{"compound": "rhombohedral Mn3Se6Ti", "space_group": "R3", "method": "DFT (r2SCAN)", "bulk modulus K [GPa]": 69}
{"compound": "trigonal O6TiWZn", "space_group": "P-31c", "method": "DFT (r2SCAN)", "bulk modulus K [GPa]": 156}
{"compound": "monoclinic Mn2Se3", "space_group": "C2/m", "method": "DFT (r2SCAN)", "bulk modulus K [GPa]": 44}
{"compound": "tetragonal Fe2NbTi3", "space_group": "P4/mmm", "method": "DFT (r2SCAN)", "bulk modulus K [GPa]": 119}
{"compound": "Ba2Sr", "space_group": "P-3m1", "method": "DFT (r2SCAN)", "bulk modulus K [GPa]": 9}
{"compound": "cubic Al16Hf6Pd7", "space_group": "Fm-3m", "method": "DFT (r2SCAN)", "bulk modulus K [GPa]": 143}
{"compound": "triclinic Al2MgO6V", "space_group": "P1", "method": "r2SCAN+U", "bulk modulus K [GPa]": 217}
{"compound": "tetragonal AsLaORh", "space_group": "P4/nmm", "method": "DFT (r2SCAN)", "bulk modulus K [GPa]": 97}
{"compound": "tetragonal Nb5Pd2", "space_group": "I4/mmm", "method": "DFT (r2SCAN)", "bulk modulus K [GPa]": 186}
{"compound": "tetragonal Al9Pd2Sr", "space_group": "I41/amd", "method": "DFT (r2SCAN)", "bulk modulus K [GPa]": 92}
{"compound": "tetragonal Mn4RhV5", "space_group": "P4/mmm", "method": "DFT (r2SCAN)", "bulk modulus K [GPa]": 109}
{"compound": "YCu2Si", "space_group": "Cmcm", "method": "DFT (r2SCAN)", "bulk modulus K [GPa]": 107}
{"compound": "orthorhombic CoGa2Sc", "space_group": "Cmcm", "method": "DFT (r2SCAN)", "bulk modulus K [GPa]": 120}
{"compound": "Sc3Cu4Sn2", "space_group": "P-62m", "method": "DFT (r2SCAN)", "bulk modulus K [GPa]": 98}
{"compound": "tetragonal CaLa4Se5", "space_group": "I4/m", "method": "r2SCAN+rVV10", "bulk modulus K [GPa]": 71}
{"compound": "orthorhombic Ag3CsGd2Se5", "space_group": "Cmcm", "method": "r2SCAN+rVV10", "bulk modulus K [GPa]": 48}
{"compound": "tetragonal LiO2Sc", "space_group": "I41/amd", "method": "DFT (r2SCAN)", "bulk modulus K [GPa]": 131}
{"compound": "orthorhombic O4SnTi", "space_group": "Cmmm", "method": "DFT (r2SCAN)", "bulk modulus K [GPa]": 221}
{"compound": "beta-Ge2Hg3K2S8", "method": "r2SCAN+rVV10", "bulk modulus K [GPa]": 25}
{"compound": "tetragonal Al2CrFe2Mn2W", "space_group": "P-4m2", "method": "DFT (r2SCAN)", "bulk modulus K [GPa]": 123}
{"compound": "tetragonal AgGeHf", "space_group": "I4/mmm", "method": "DFT (r2SCAN)", "bulk modulus K [GPa]": 129}
{"compound": "Cs2Ag2Ni(SCN)6·2H2O", "space_group": "P21/c", "method": "r2SCAN+rVV10", "bulk modulus K [GPa]": 16}
{"compound": "trigonal SeTe3Zr2", "space_group": "P-3m1", "method": "r2SCAN+rVV10", "bulk modulus K [GPa]": 28}
{"compound": "La2RhPdP2", "space_group": "P-6m2", "method": "DFT (r2SCAN)", "bulk modulus K [GPa]": 115}
{"compound": "monoclinic CoS4Ti2", "space_group": "C2/m", "method": "DFT (r2SCAN)", "bulk modulus K [GPa]": 83}
{"compound": "Sr2CaSn9", "space_group": "P4/mmm", "method": "DFT (r2SCAN)", "bulk modulus K [GPa]": 46}
{"compound": "LaBi3Te6", "space_group": "P21/m", "method": "r2SCAN+rVV10", "bulk modulus K [GPa]": 33}
{"compound": "hexagonal BSb3Zr5", "space_group": "P63/mcm", "method": "DFT (r2SCAN)", "bulk modulus K [GPa]": 125}
{"compound": "orthorhombic GeSe", "space_group": "Pmmn", "method": "DFT (r2SCAN)", "bulk modulus K [GPa]": 26, "experimental value": "GeSe (Pnma): bulk modulus = 37.9 GPa"}
{"compound": "Y5Cu4Ga", "space_group": "P4/mmm", "method": "DFT (r2SCAN)", "bulk modulus K [GPa]": 74}
{"compound": "MgZnSn2As4", "space_group": "I-4", "method": "r2SCAN+rVV10", "bulk modulus K [GPa]": 60}
{"compound": "orthorhombic Na3PaS4", "space_group": "Cmmm", "method": "DFT (r2SCAN)", "bulk modulus K [GPa]": 38}